According to GGA-PBEsol, hexagonal ReSSe in P6_3mc, no. 186 has a density of states within about 0.2 eV of the Fermi energy of 0.715 states/eV per atom.

According to r2SCAN meta-GGA, InGa3N3Sb in P3m1 (-2.4% biaxial strain in the (0001) plane, other dimensions held) has a density of states within about 0.2 eV of the Fermi energy of 0.112 states/eV per atom.

According to GGA-PBEsol, orthorhombic KInHf2Se6 in Amm2, no. 38 (pressurized to 2 GPa) (remark: doubtful: the cell's symmetry or starting geometry may have kept it from a lower structure) has a density of states within about 0.2 eV of the Fermi energy of 0.235 states/eV per atom.

According to SCAN, HfZrW2Mo2 in Imm2 (+2.25% biaxial strain in the (001) plane, other dimensions held) has a density of states within about 0.2 eV of the Fermi energy of 0.479 states/eV per atom.

According to r2SCAN meta-GGA, Co in Fm-3m has a density of states within about 0.2 eV of the Fermi energy of 0.676 states/eV per atom, a Fermi velocity averaged over the Fermi surface of 5.421 10⁵ m/s, a spin polarization around the Fermi energy of -64.15 % and a maximum site-projected spin moment of 1.960 μ_B. As measured, Co (cubic close-packed (fcc), nanocrystalline, Fm-3m) has an ordered moment of 1.8 μB (film, 21.6 nm, for Co, 300 K, SQUID magnetometry).

At the GGA-PBEsol level, hexagonal ordered CoP0.5Sb0.5 in P-6m2, no. 187 shows a density of states within about 0.2 eV of the Fermi energy of 0.659 states/eV per atom and a Fermi velocity averaged over the Fermi surface of 4.489 10⁵ m/s.

According to WC, monoclinic Co2AgAl3 in Cm, no. 8 (pressurized to 4.5 GPa) has a density of states within about 0.2 eV of the Fermi energy of 0.536 states/eV per atom.

At the GGA-PBE level, TiNbO4 in Cmmm (-2.25% uniaxial strain along [100]) shows a density of states within about 0.2 eV of the Fermi energy of 0.585 states/eV per atom.

At the GGA-PBEsol level, tetragonal RuCoNiSi6 in I4mm, no. 107 (pressurized to 3 GPa) shows a density of states within about 0.2 eV of the Fermi energy of 0.350 states/eV per atom.

According to WC, tetragonal ZrNiSi2 in P4/mmm, no. 123 (lattice fixed to that of TiNiSi2) has a density of states within about 0.2 eV of the Fermi energy of 0.396 states/eV per atom and a maximum site-projected spin moment of 0.000 μ_B.

According to r2SCAN meta-GGA, rhombohedral Nb2WMo2 in R-3m, no. 166 (under biaxial strain of -3% in the (0001) plane) has a density of states within about 0.2 eV of the Fermi energy of 0.489 states/eV per atom and an average in-plane stress (tensile positive) of -8.975 GPa.

According to DFT-LDA, orthorhombic ordered CaZrSe1.5Te1.5 in Amm2, no. 38 (lattice fixed to that of Pb2Zr2Se3Te3) has a density of states within about 0.2 eV of the Fermi energy of 0.244 states/eV per atom.